- W3N in P6322, hexagonal: DFT (r2SCAN) resistivity at 300 K 53 μΩ cm
- MgPdZn in Amm2, orthorhombic: DFT (PBEsol) resistivity at 300 K 8 μΩ cm
- V6RuPd in Pm-3, cubic: DFT (r2SCAN) resistivity at 300 K 27 μΩ cm
- Sr3ZnAl3Si2 in P-62m, hexagonal: DFT (r2SCAN) resistivity at 300 K 105 μΩ cm
- Zr2C in P-3m1: DFT (PBEsol) resistivity at 300 K 25 μΩ cm
- V3AlC2 in P63/mmc: DFT (PBEsol) resistivity at 300 K 21 μΩ cm
- SrMgSi3 in I-4m2: DFT (PBEsol) resistivity at 300 K 39 μΩ cm
- Zr2B in R3m, rhombohedral: DFT (r2SCAN) resistivity at 300 K 67 μΩ cm
- Hf2ZrTiN4 in P-6m2, hexagonal: DFT (PBEsol) resistivity at 300 K 19 μΩ cm
- Ti6PdIn in Pm-3: DFT (PBEsol) resistivity at 300 K 65 μΩ cm
- Pt in Fm-3m, +2% uniaxial strain along [001]: DFT (PBEsol) resistivity at 300 K 8 μΩ cm [expt.: unstrained Pt (Fm-3m): resistivity 10.5 μΩ cm (polycrystal, 293 K, handbook value)]
- Ti6O in P-31m, trigonal: DFT (PBEsol) resistivity at 300 K 62 μΩ cm
- VW2 in P-3m1, trigonal: DFT (r2SCAN) resistivity at 300 K 5 μΩ cm
- TaNi6In in P4/mmm, tetragonal: DFT (r2SCAN) resistivity at 300 K 14 μΩ cm
- TiNbAu in P4/nmm, tetragonal: DFT (r2SCAN) resistivity at 300 K 28 μΩ cm
- Mo2PtCu in Pmm2, orthorhombic: DFT (r2SCAN) resistivity at 300 K 21 μΩ cm
- BaCd2 in Fd-3m, on the lattice of BaIn2: DFT (PBEsol) resistivity at 300 K 99 μΩ cm
- V2WSi2 in P4/mbm, tetragonal: DFT (r2SCAN) resistivity at 300 K 61 μΩ cm
- IrO2 (iridium(IV) oxide) in P42/mnm, tetragonal, ε_[001] = +3%, uniaxial: DFT (r2SCAN) resistivity at 300 K 9 μΩ cm [expt.: unstrained IrO2 (P42/mnm): resistivity 30 μΩ cm (295 K)]
- Mg6Ag2Pd in P-3m1, trigonal: DFT (r2SCAN) resistivity at 300 K 5 μΩ cm
- Mo5W in P4/mmm, tetragonal, using the Ta5W cell parameters: DFT (PBEsol) resistivity at 300 K 10 μΩ cm
- TaAl2Cu in P4/mmm, tetragonal: DFT (r2SCAN) resistivity at 300 K 7 μΩ cm
- TiNb2N3 in P63/mmc: DFT (r2SCAN) resistivity at 300 K 48 μΩ cm
- CuAl in P2/m: DFT (PBEsol) resistivity at 300 K 7 μΩ cm [expt.: CuAl (body-centered orthorhombic): resistivity 11.4 μΩ cm]
- SrRh2B2N in I4/mmm, tetragonal: DFT (PBEsol) resistivity at 300 K 14 μΩ cm
- ZrNb2C2 in Immm, orthorhombic: DFT (r2SCAN) resistivity at 300 K 18 μΩ cm
- Zr4AgAl3 in I4/mmm, tetragonal: DFT (PBEsol) resistivity at 300 K 33 μΩ cm
- TiW3 in P4/mmm, tetragonal: DFT (PBEsol) resistivity at 300 K 6 μΩ cm
- W2N (ditungsten nitride) in Pmmn, orthorhombic: DFT (PBEsol) resistivity at 300 K 25 μΩ cm [expt.: W2N (β, Fm-3m): resistivity 71 μΩ cm (298 K)]
- ZrV2 in I4/mmm, tetragonal: DFT (PBEsol) resistivity at 300 K 57 μΩ cm
- TiW2NbC2 in Pm, monoclinic, using the TiTa2NbC2 cell parameters: DFT (PBEsol) resistivity at 300 K 22 μΩ cm
- Ni2InSb in P-6m2, hexagonal: DFT (PBEsol) resistivity at 300 K 7 μΩ cm